First-principles data

At the PBEsol level, monoclinic NbHfZnC [P2/m, No. 10] shows an average volume per atom of 14.9 A^3/atom.

Experimentally, TlCl (Pm-3m) has a volume of 29.68 Å³/atom (diffraction). According to MS2, rock salt TlCl has an average volume per atom of 32.8 A^3/atom.

At the r2SCAN level, rhombohedral TiMoCSi [R3m, No. 160] (at 6 GPa) shows an average volume per atom of 12.7 A^3/atom.

At the PET-OMat-S (machine-learned potential) level, K2VCl5Br [I4mm] shows an average volume per atom of 28.4 A^3/atom.